DFT results

| Formula | Space group | Theory | Remark | Mean atomic volume [Å3/atom] | observed |
|---|---|---|---|---|---|
| Ca2SrBa3K2 | R3m, no. 160 | PET-OMAD-S (machine-learned potential) | - | 55.6 | - |
| MnP-type PtGe | Pnma, no. 62 | DFT-PBEsol | - | 16.2 | volume 16.14 Å³/atom (diffraction) |
| cubic AlBiO3 | - | DFT-r2SCAN | - | 10.6 | - |
| GaScMgO4 | R3m, no. 160 | DFT-r2SCAN | - | 11.3 | - |
| ZnMnPCl | R3m, no. 160 | PBE+D3(BJ) | not the ground state | 22.2 | - |
| Fe3C | R-3c, no. 167 | PET-OMat-S (machine-learned potential) | - | 10.1 | Fe3C (Pnma): volume 9.66 Å³/atom (60 K, diffraction) |
| SnSSe | Cm, no. 8 | PET-OMAD-S+D3(BJ) (machine-learned potential) | - | 22.3 | - |
| GeSi3O8 | C2/m, no. 12 | DFT-r2SCAN | - | 8.2 | - |
| chalcopyrite GaCuS2 | - | DFT (LDA) | - | 17.9 | volume 18.75 Å³/atom (diffraction) |
| D019 Co3W | P6_3/mmc, no. 194 | PET-OMat-S (machine-learned potential) | - | 11.5 | volume 11.69 Å³/atom (diffraction) |
| HfSi4C5 | Imm2 | GFN1-xTB (tight binding) | - | 12.2 | - |
| Cu4OS | P-43m, no. 215 | r²SCAN+D4 | - | 15.6 | - |